orthorhombic Ba3SrSn2RuO10 (Cmmm, No. 65), (010) facet
functional: r2SCAN meta-GGA
remark: on (010), O next to Ba and Sr, H to O
E_ads(dissociated H2O, adjacent fragments, r2SCAN): -1.09 eV

rhombohedral NdSb5O12 (R-3m, No. 166)
functional: r2SCAN meta-GGA
remark: 4f moments left out
net magnetization: 0.00 μ_B/atom

monoclinic Be2Al6O11 (C2/c, No. 15)
functional: r2SCAN meta-GGA
mass density: 3.64 g/cm^3
cohesive energy: 6.35 eV atom⁻¹

Bi2Sc3SbO12 (P2/c)
functional: HSE06 hybrid DFT
calculated electronic band gap: 2.92 eV

cubic Ca6Mg23 (Fm-3m, No. 225), (100) facet
functional: DFT (PBEsol)
surface energy per unit area: 0.71 J/m²

hexagonal Dy2O2S (P63/mmc, No. 194)
functional: r2SCAN meta-GGA
modulus of rigidity: 69 GPa
Young's modulus (Y): 176 GPa

tetragonal Ca15Rh(O2)16 (I4/mmm, No. 139)
functional: r2SCAN meta-GGA
mass density: 3.50 g/cm^3
E_compound − E_competing phases: 173 meV per atom
cohesive energy: 4.58 eV atom⁻¹

orthorhombic SiSe2 (Fdd2, No. 43)
functional: r²SCAN+rVV10
mass density: 3.74 g/cm^3
cohesive energy: 3.90 eV atom⁻¹
experiment: SiSe2 (Ibam): density 3.65 g/cm³; SiSe2 (phase not stated): cohesive energy 3.61 eV per atom (heats of formation)

tetragonal Cu3GaS4 (I-42m, No. 121)
functional: r2SCAN meta-GGA
ΔH_f: -0.51 eV atom⁻¹

cubic Pd3ThS4 (Pm-3n, No. 223), (211) facet
functional: RPBE
energy of oxygen adsorption with the revised Perdew–Burke–Ernzerhof (RPBE) functional: 0.12 eV
RPBE-calculated adsorption energy E_ads for CO: -0.81 eV
ΔE(*O) − ΔE(*CO) (GGA-RPBE): 0.93 eV

Mg8HfSi7F48 (R-3)
functional: r2SCAN meta-GGA
net magnetization: 0.00 μ_B/atom

weberite-type Y3TaO7 (C2221, No. 20)
functional: r2SCAN meta-GGA
average volume per atom: 13.3 A^3/atom
experiment: volume 13.17 Å³/atom (diffraction)

monoclinic BaY2F8 (C2/m, No. 12), (100) facet
functional: r2SCAN meta-GGA
surface energy per unit area: 0.56 J/m²

Ni2RuPt (P4/mmm)
functional: r2SCAN meta-GGA
modulus of rigidity: 90 GPa
Young's modulus (Y): 237 GPa

orthorhombic Be5Sb2Te4 (Pnma, No. 62)
functional: HSE06 hybrid DFT
calculated electronic band gap: 0.96 eV

tetragonal La4NiBi2 (I-42d, No. 122), (001) facet, no spin
functional: DFT (PBEsol)
remark: perhaps lowered by a distortion
surface energy per unit area: 0.85 J/m²

Ga15HfSn7IrO40 (P1)
functional: r²SCANh
average volume per atom: 12.0 A^3/atom

Ru3Pt2 (R-3m), (0001) surface
functional: r2SCAN meta-GGA
molecular H2O adsorption energy (DFT, r2SCAN): -0.26 eV

monoclinic Nd3TaN4 (C2/c, No. 15), (20-1) facet
functional: r2SCAN meta-GGA
remark: on (20−1), with the saddle 0.35 eV below the gas
r2SCAN E_act for surface dissociation of NH3 (gas-phase initial state): 0.00 eV

monoclinic Sr3MoO6 (P21/c, No. 14), (11-1) facet, on: anion
functional: r2SCAN meta-GGA
anion-site hydrogen adsorption energy ΔE_ads: -0.65 eV

tetragonal Sc2AlSi2 (P4/mbm, No. 127), (110) facet
functional: r2SCAN meta-GGA
surface energy per unit area: 1.46 J/m²

monoclinic Ag14As (C2/m, No. 12)
functional: r2SCAN meta-GGA
mass density: 10.05 g/cm^3
E_compound − E_competing phases: 30 meV per atom
cohesive energy: 2.84 eV atom⁻¹
DOS(E_F): 0.27 per eV per atom

triclinic La11AuNb4O28 (P1, No. 1)
functional: HSE06 hybrid DFT
mass density: 6.46 g/cm^3

tetragonal SrLa2AlThN3 (I4mm, No. 107)
functional: r2SCAN meta-GGA
surface energy γ of the lowest-energy face in its most stable termination: 0.70 J/m²